{"compound": "tetragonal La₄Y₂O₆Te₃", "space_group": "I4/mmm", "system": "temperature: 300", "method": "r²SCAN", "phonon mean-free-path at a normalised accumulated thermal conductivity of 0.5 at 300 K (Peierls–Boltzmann equation, r²SCAN) [nm]": 8.3}
{"compound": "tetragonal LiPd₂H₂", "space_group": "I4/mmm", "system": "spin-restricted", "method": "r²SCAN", "volume [Å^3/atom]": 9.9}
{"compound": "hexagonal RaAu₂", "space_group": "P6/mmm", "method": "PBEsol", "Allen–Dynes logarithmic average frequency [meV]": 6.0, "λ × mean-squared phonon energy [meV²]": 13}
{"compound": "orthorhombic KAlTiO₄", "space_group": "Pna2₁", "method": "r2SCAN, static, by perturbation theory", "static powder SHG coefficient [pm/V]": 1.54, "static second-harmonic d coefficient for like polarizations in the most favorable direction [pm/V]": 2.39}
{"compound": "monoclinic CdAsS₃", "space_group": "C2/m", "method": "r2SCAN+rVV10", "volume [Å^3/atom]": 23.0}
{"compound": "tetragonal YRhSi₃", "space_group": "I4mm", "method": "PBEsol", "volume [Å^3/atom]": 16.6}
{"compound": "hexagonal Ni₂ZrAl", "space_group": "P6₃/mmc", "system": "spin-restricted", "method": "r²SCAN", "ΔH_f [eV atom⁻¹]": -0.64}
{"compound": "Rb3PdF5", "space_group": "Pnma", "method": "r2SCAN+rVV10", "ΔH_f [eV atom⁻¹]": -2.50}
{"compound": "wolframite-type magnesium molybdate", "space_group": "P2/c", "method": "HSE06", "theoretical E_g (direct) [eV]": 4.10, "density [g/cm^3]": 4.70, "energy relative to competing phases [meV atom⁻¹]": 40, "experiment": "MgMoO4 (C2/m): band gap 4.97 eV (single crystal, optical absorption edge)"}
{"compound": "Ac2Ni2Br", "space_group": "P-6m2", "method": "r2SCAN+rVV10", "volume [Å^3/atom]": 26.4}
{"compound": "CsLa2Te3", "space_group": "R3m", "method": "r²SCAN", "density [g/cm^3]": 5.44, "atomization energy per atom [eV atom⁻¹]": 4.33, "N(E_F) [per eV per atom]": 0.363}
{"compound": "tetragonal Rb₂Mg₂HF₅", "space_group": "P4/mmm", "method": "HSE06", "theoretical E_g (direct) [eV]": 7.60}
{"compound": "AuCu3-type PrSn₃", "method": "r²SCAN", "density [g/cm^3]": 7.56, "energy relative to competing phases [meV atom⁻¹]": 42, "N(E_F) [per eV per atom]": 0.64}
{"compound": "monoclinic SnICl", "space_group": "P2₁/m", "method": "r2SCAN+rVV10", "remark": "without LO-TO splitting", "highest Γ-point phonon frequency [cm-1]": 243}
{"compound": "monoclinic RbAlSe₂", "space_group": "C2/c", "method": "HSE06", "theoretical VBM–CBM gap [eV]": 3.67}
{"compound": "SrLaPt2Sb2", "space_group": "P-3m1", "system": "no spin", "method": "r²SCAN", "ΔH_f [eV atom⁻¹]": -1.22}